Simulation summary

## silver antimony diselenide (space group P3m1, no. 156)
HSE06+D3(BJ) results
calculated electronic band gap: 0.73 eV
measured: AgSbSe2 (Fm-3m): band gap 0.58 eV (298 K)

## 4H-carborundum, at 9 GPa
PBE results
calculated electronic band gap: 2.41 eV
measured: SiC (4H, P63mc) at ambient pressure: band gap 3.3 eV (approximate)

## ordered GeS$_{0.5}$Se$_{0.5}$ (space group Pmc2$_{1}$, no. 26), under biaxial strain of +3% in the (001) plane, other dimensions fixed
PBE0@PBE results
calculated electronic band gap: 2.39 eV
measured: unstrained GeS0.5Se0.5 (alloy, Pnma): band gap 1.38 eV (polarised absorption and photoreflectance)

## defect chalcopyrite zinc indium selenide
HSE06 results
calculated electronic band gap: 1.95 eV
measured: band gap 1.82 eV (defect chalcopyrite, 298 K)

## LiHO (space group Pmc2$_{1}$, no. 26)
HSE06@PBE results
calculated electronic band gap: 6.33 eV

## Mg$_{2}$SnBr$_{6}$, sheet, in-plane ε$_{xx}$ = ε$_{yy}$ = +0.8%
PBEsol results
calculated electronic band gap: 2.86 eV

## AlSb (space group F-43m)
GW (G0W0 from PBE) results
calculated electronic band gap: 1.70 eV
measured: band gap 1.63 eV (300 K, bulk)

## SnPSe3 (space group P21/c), -3% uniaxial strain along [100], other dimensions held
mBJ results
calculated electronic band gap: 1.58 eV
measured: unstrained SnPSe3 (P21/c): band gap 1.73 eV (single crystal)

## zirconium(III) nitride (space group P6$_{3}$/mmc, no. 194), wurtzite-type initial configuration
PBE results
calculated electronic band gap: 0.00 eV
measured: ZrN (Fm-3m): band gap 0 eV (a metal, no gap)

## CuIn$_{5}$Se$_{8}$ (space group P-42m, no. 111)
PBE results
remark: doubtful: the gap is so narrow that the bands may be crossed or inverted
calculated electronic band gap: 0.14 eV
measured: CuIn5Se8 (P-42m): band gap 1.32 eV (film)

## CuBiOTe (space group P4/nmm), +0.5% biaxial strain in the (001) plane
PBEsol results
calculated electronic band gap: 0.00 eV
measured: unstrained CuBiOTe (P4/nmm): band gap 0.4 eV (optical measurement)

## MoVP$_{2}$I$_{2}$ (space group P-6m2, no. 187), at 0.5 GPa
r2SCAN results
calculated electronic band gap: 0.00 eV